DFT results

1. ScGe₂BiSe₅ (space group R3m, no. 160): rev-vdW-DF2 V/N 25.4 A^3/atom
2. ZnCuPdLa (space group R3m, no. 160): PBEsol bulk elastic modulus 83 GPa
3. Y2ScZn6Al6 (space group Fmmm), +1.2% uniaxial strain along [001]: HISS DOS within ~0.4 eV of E_F 0.212 states/eV per atom, E_strain 1.305 meV per atom, uniaxial stress (+ tensile, − compressive) 1.866 GPa
4. Pb2SnHg2Te5 (space group R3m): r²SCAN DOS within ~0.2 eV of E_F 0.215 states/eV per atom
5. Ti7Ni6 (space group R-3m), +1.5% biaxial strain in the (0001) plane: HISS DOS within ~0.4 eV of E_F 0.844 states/eV per atom
6. Rh₂USi₂ (space group I4/mmm, no. 139), biaxially strained by +3.6% in the (110) plane: PBEsol unit cell dimension a 4.007 Å, cell parameter along the c axis 10.38 Å, density 9.982 g/cm3, nearest-neighbor distance averaged over all atoms 2.543 Å, shortest Si–X distance (X in the first shell) 2.423 Å, longest Si–X distance (X = first-shell neighbor) 2.462 Å [measured: unstrained Rh2USi2 (I4/mmm): a = 4.008, c = 10.022 Å (diffraction)]
7. In4Ga2P5As (space group P3m1), +3% uniaxial strain along [1-100]: GFN1-xTB (tight binding) V/N 25.3 A^3/atom
8. Pd₆MnTa (space group P4/mmm, no. 123): PET-OMat-S (machine-learned potential) V/N 15.4 A^3/atom
9. Cu₄AuLa (space group F-43m, no. 216): HSE06 DOS within ~0.2 eV of E_F 0.355 states/eV per atom
10. GaIn₂BP₄ (space group I-42m, no. 121), cell parameters taken from In₂GaBAs₄: PBEsol0 calculated bandgap energy 1.76 eV
11. CrRuCoO₄ (space group Imma, no. 74): r²SCAN maximum local spin moment 2.850 μ_B
12. BaLa2O4 (space group Cmcm), -0.75% uniaxial strain along [100]: r²SCAN E_strain 0.599 meV per atom, uniaxial stress (+ tensile, − compressive) -1.226 GPa
13. Pt₃SnTe₈ (space group P2/m, no. 10): LDA (remark: doubtful: it includes the strain energy of another functional's geometry) energy difference ΔE with respect to the P-3m1 ordered configuration 8.149 meV per atom
14. NiAg₈ (space group I4/mmm, no. 139), +3% equibiaxial strain in (001), other strain components zero: PBEsol (remark: doubtful) DOS within ~0.2 eV of E_F 0.351 states/eV per atom
15. Cd₆S₅Te (space group R3, no. 146): WC E_form -0.58 eV atom⁻¹
16. NpS (neptunium monosulfide) (space group Pm-3m, no. 221): r²SCAN DOS within ~0.2 eV of E_F 1.633 states/eV per atom, average Fermi velocity 1.253 10⁵ m/s, spin polarization near E_F 94.00 %, maximum local spin moment 4.501 μ_B [measured: NpS (Fm-3m): ordered moment 0.9 μB (for Np)]
17. Al₄GaN₂P₃ (space group I-4m2, no. 119): HSE06 V/N 15.7 A^3/atom
18. VNa₃Te₄ (space group R3m, no. 160), P = 6 GPa: r²SCAN V/N 25.5 A^3/atom
19. ErSeBr (space group Pmmn), on the lattice of ErSeI: r2SCAN+D3(BJ) net magnetization 1.00 μB per atom
20. RhFe₇V₄Si₄ (space group P-43m, no. 215): LDA DOS within ~0.4 eV of E_F 1.096 states/eV per atom, spin polarization near E_F 38.95 %, maximum local spin moment 0.705 μ_B
21. HfZrVSe6 (space group R3): r2SCAN+D3(BJ) E_form -1.28 eV atom⁻¹
22. Al₂Li₂SeS₃ (space group P1, no. 1), P1 ordering, 58% unlike pairs: HSE06 E_form -1.28 eV atom⁻¹
23. TlPbI₃ (thallium lead iodide) (space group Cmcm, no. 63), biaxially strained by +1.2% in the (001) plane: r²SCAN conduction-band effective mass 0.39 m₀
24. Sn₂Mn₅Si (space group Cmmm, no. 65): PET-OMat-S (machine-learned potential) shear modulus (VRH average) 50.31 GPa, Young's modulus E in the Hill approximation 136.0 GPa, frequency of the highest optical mode at Γ in the computed cell 329.8 cm⁻¹, Poisson's ratio (Voigt–Reuss–Hill average) 0.352, aggregate compressional wave velocity V_P 5.116 km s⁻¹, polycrystalline shear wave velocity 2.446 km s⁻¹
25. RuTi₃ (space group Fm-3m, no. 225): WC DOS within ~0.2 eV of E_F 1.445 states/eV per atom, average Fermi velocity 2.948 10⁵ m/s, spin polarization near E_F -13.41 %, maximum local spin moment 0.895 μ_B
26. PbGe₂Cl₆ (space group C2/m, no. 12): vdW-DF-cx (remark: doubtful: it includes the strain energy of another functional's geometry) E_form -1.06 eV atom⁻¹
27. rocksaline WMgN₂, biaxially strained by +2% in the (0001) plane: MN12-L calculated bandgap energy 0.94 eV
28. BaLaFeTaO6 (space group Cm), on the lattice of BaLaFeBiO6: r²SCAN nearest-neighbor distance averaged over all atoms 2.133 Å, average distance from the Ta site to its 6 nearest neighbors 2.020 Å
29. PNO₂F₆ (space group C2/m, no. 12): rev-vdW-DF2 (remark: doubtful) directionally averaged hole effective mass (harmonic mean) 9.164 m₀
30. AlGa₂PAs₂ (space group Imm2, no. 44), biaxially strained by -1% in the (010) plane: SevenNet-0 (machine-learned potential) E_strain 1.723 meV per atom, ⟨σ_∥⟩ (tension positive) -1.224 GPa
31. LiAu₆Fe₂ (space group C2/m, no. 12): WC net magnetization 0.71 μB per atom
32. Ni6SiGe (space group R-3m), +1% uniaxial strain along [0001]: MACE-MPA-0 (machine-learned potential) E_strain 0.976 meV per atom, uniaxial stress (+ tensile, − compressive) 2.800 GPa